{"compound": "monoclinic GeO₈Si₂Sn", "space_group": "C2, no. 5", "method": "DFT-PBEsol", "mean atomic volume [Å^3/atom]": 15.4}
{"compound": "trigonal CN₂TaW₂", "space_group": "P3m1, no. 156", "system": "at 2 GPa", "method": "DFT-r2SCAN", "mean atomic volume [Å^3/atom]": 12.4}
{"compound": "AuAlSn2", "space_group": "P-3m1", "method": "PET-MAD-S 1.6 (machine-learned potential)", "mean atomic volume [Å^3/atom]": 23.1}
{"compound": "Ge5Si3", "space_group": "Cm", "system": "+3% uniaxial strain along [100]", "method": "PET-MAD-S 1.6 (machine-learned potential)", "mean atomic volume [Å^3/atom]": 22.1}
{"compound": "GeSi2O6", "space_group": "C222", "system": "at 3 GPa", "method": "DFT-PBEsol", "mean atomic volume [Å^3/atom]": 14.5}
{"compound": "trigonal Al₃B₂GaSb₆", "space_group": "P31m, no. 157", "method": "revTPSS", "mean atomic volume [Å^3/atom]": 25.2}
{"compound": "cubic ordered Sn₀.₃₇₅Si₀.₁₂₅Ge₀.₅", "space_group": "P4̄3m, no. 215", "method": "rev-vdW-DF2", "mean atomic volume [Å^3/atom]": 28.0}
{"compound": "orthorhombic GeSeSnTe", "space_group": "Pmn2₁, no. 31", "system": "+1% uniaxial strain along [001]", "method": "optB88-vdW", "mean atomic volume [Å^3/atom]": 30.3}
{"compound": "monoclinic Ge₇Si₄Sn", "space_group": "Cm, no. 8", "method": "GFN1-xTB (tight binding)", "mean atomic volume [Å^3/atom]": 24.1}
{"compound": "InLiO", "space_group": "P4/mmm", "method": "rSCAN", "mean atomic volume [Å^3/atom]": 13.3}
{"compound": "CuInSe2", "space_group": "I41/amd", "method": "DFT-r2SCAN", "mean atomic volume [Å^3/atom]": 20.5, "measured": "CuInSe2 (I-42d): volume 24.26 Å³/atom (diffraction)"}
{"compound": "orthorhombic AsGaInN", "space_group": "Pmm2, no. 25", "method": "DFT-PBE", "mean atomic volume [Å^3/atom]": 19.4}
{"compound": "tetragonal H₂Ti", "method": "PET-OMat-S (machine-learned potential)", "mean atomic volume [Å^3/atom]": 7.2, "measured": "volume 7.25 Å³/atom (diffraction)"}
{"compound": "wurtzite AlSb", "space_group": "P6₃mc, no. 186", "method": "DFT-PBEsol", "mean atomic volume [Å^3/atom]": 29.3, "measured": "AlSb (F-43m): volume 28.86 Å³/atom (diffraction)"}
{"compound": "4H-CSi", "space_group": "P6₃mc, no. 186", "system": "started as P63mc (form 2)", "method": "WC", "mean atomic volume [Å^3/atom]": 10.5, "measured": "CSi (R3m): volume 10.33 Å³/atom (diffraction)"}
{"compound": "GaBNP", "space_group": "P3m1", "method": "rev-vdW-DF2", "mean atomic volume [Å^3/atom]": 13.3}